Simulation summary

compound & space group & case & experimental value & theory & remark & result \\
\hline
Co3Nb2TaGe2Si & Amm2, No. 38 & - & - & SevenNet-l3i5 (machine-learned potential) & - & bulk modulus 205 GPa \\
α-CsHF2 & - & neutral H vacancy, 32-atom cell, from the pure elements & - & PBEsol+D3 & - & defect formation energy 4.03 eV \\
magnesium zinc oxide MgZnO2 & P3m1, No. 156 & Fe-for-Zn substitution, 1 in 9 & - & RPBE & doubtful: it includes the strain energy of another functional's geometry & substitution energy 1.30 eV \\
Mo2Se2TeS & - & Sn substituting for Mo (next to 2 Mo, 2 S, 3 Se and 1 Te) in a sheet, 1 in 12 & - & PBE & - & lattice constant a 6.741 Å; lattice constant b 7.000 Å; height between the outermost atoms 3.778 Å; mean distance from the doped site to its 8 nearest neighbours 2.914 Å; change in area per atom 4.095 % \\
titanium vanadium silicide TiVSi2 & Cmmm, No. 65 & - & - & PBEsol & - & bulk modulus 160 GPa \\
vanadium tungsten oxide VWO4 & Pc, No. 7 & - & - & r2SCAN & - & density of states within about 0.4 eV of the Fermi level 0.162 states/eV per atom; spin polarisation near the Fermi level -71.03 %; largest spin moment on one atom 1.763 μB \\
Fe3Co2Al intermetallic & P4/mmm, No. 123 & (110) surface plane, 7.9 Å film & - & MACE-MPA-0 (machine-learned potential) & - & surface energy 2.09 J/m² \\
In2Si2O7 & C2/m & (110) surface, 5.2 Å film & - & PBE & - & ionization potential 7.22 eV \\
NbTaAsP(010) surface & Imm2, No. 44 & 10.2 Å film & - & r2SCAN+SOC & - & density of states within about 0.2 eV of the Fermi level 0.482 states/eV per atom \\
K2NiF6 & Fm-3m & - & formation enthalpy -1963 kJ/mol (at 298 K, by solution calorimetry) & PBEsol & - & energy of formation -2.23 eV per atom \\
lanthanum yttrium oxide LaYO3 & P3m1, No. 156 & Ti-for-Y substitution, under -1.2% of biaxial strain in the (0001) plane, 25% Ti & - & PBE & - & lattice constant a 3.767 Å; lattice constant c 6.200 Å; mean distance from the doped site to its 4 nearest neighbours 1.903 Å; change in volume per atom 1.059 % \\
IrSn4 & Ccce & (110) surface, 5.6 Å film & - & PBE & - & mean distance to the nearest neighbour 2.670 Å; distance between the film's outermost nuclei 3.679 Å; shortest distance between two atoms 2.612 Å \\
Mg4SnSiO8 & F-43m & - & - & SevenNet-0 (machine-learned potential) & - & volume 10.7 Å³ per atom \\
VMoNi4 intermetallic & C2/m, No. 12 & (110) surface plane, 9.8 Å film & - & PBE & - & mean distance to the nearest neighbour 2.461 Å; distance between the film's outermost nuclei 8.728 Å; shortest distance between two atoms 2.393 Å \\
B1 YN(110) surface & - & 6.9 Å film & - & TPSS & - & electron affinity 1.66 eV \\
wurtzite HgS(11-20) surface & - & 10.4 Å film & HgS (phase not stated): ionisation energy 5.9 eV (photoelectric threshold) & PBEsol & doubtful: the cells may differ in a second way, such as a distortion that only some of them made, so their differences needn't come from the stated change & ionization potential 5.39 eV \\
Ta3Ni2Si & Fd-3m & neutral Si vacancy, 24-atom cell, from the pure elements & - & PBEsol & - & defect formation energy 4.06 eV \\
indium gallium selenide InGaSe2 & P4/mmm, No. 123 & neutral Ga-on-In antisite defect, 32-atom cell, from the pure elements & - & r2SCAN & doubtful: it includes the strain energy of another functional's geometry & defect formation energy 0.22 eV \\
indium scandium selenide InScSe3 & P63/mmc, No. 194 & - & - & rev-vdW-DF2 & doubtful: the gap is so narrow that the bands may be crossed or inverted & calculated smallest direct gap 0.118 eV \\
Si6C5Ge & P31m, No. 157 & - & - & r2SCAN & - & lattice constant a 5.556 Å; lattice constant c 5.276 Å \\
Pt2Mo-type VNi2 & Immm & (001) surface, 15.0 Å film & - & MEAM (force field) & - & surface energy 2.44 J/m² \\
gallium telluride GaTe & - & neutral Te-on-Ga antisite defect (site 2 of 3) in a sheet, 36-atom cell, Te-rich & - & PBE & doubtful: it includes the strain energy of another functional's geometry & defect formation energy 1.47 eV \\
GaTlCs2Cl3F3 & R3m, No. 160 & - & - & PBE & - & volume 26.5 Å³ per atom \\
molybdenum phosphide MoP & P-6m2, No. 187 & (11-20) surface plane, 8.0 Å film & - & PBEsol & - & work function 4.59 eV \\
Si7C & P-43m, No. 215 & neutral Si-on-C antisite defect, 32-atom cell & - & LDA & - & density of states within about 0.4 eV of the Fermi level 0.059 states/eV per atom \\
cadmium zinc sulfide CdZn5S6 & P3m1, No. 156 & - & - & HSE06@PBE & - & calculated widest gap near the Fermi level 2.527 eV; calculated gap between filled and empty levels 2.527 eV \\
rutile SnO2 & P42/mnm & (100) surface, 9.5 Å film & - & MACE-MPA-0+D3(BJ) (machine-learned potential) & - & surface energy 1.48 J/m² \\
Zr2La4SiO12 & R-3, No. 148 & - & - & PBEsol & - & energy of formation -3.44 eV per atom \\
HfSi & P63/mmc & (10-10) surface, 6.4 Å film & - & PBEsol & - & mean distance to the nearest neighbour 2.643 Å; distance between the film's outermost nuclei 5.047 Å; shortest distance between two atoms 2.640 Å \\
tantalum vanadium nitride TaVN2 & P-6, No. 174 & - & - & PET-OMat-S (machine-learned potential) & - & shear modulus (Hill average) 149.0 GPa; Young's modulus (Hill average) 381.1 GPa; elastic constant C11 465.8 GPa; elastic constant C12 221.8 GPa; elastic constant C13 148.7 GPa; elastic constant C33 624.5 GPa \\
TiSc2SiO7(010) surface & Cm, No. 8 & 8.7 Å film & - & PBE & - & electron affinity 2.46 eV \\
platinum nickel silicide PtNiSi2 & Pmn21, No. 31 & (100) surface plane, 10.5 Å film & - & revPBE & - & work function 4.65 eV \\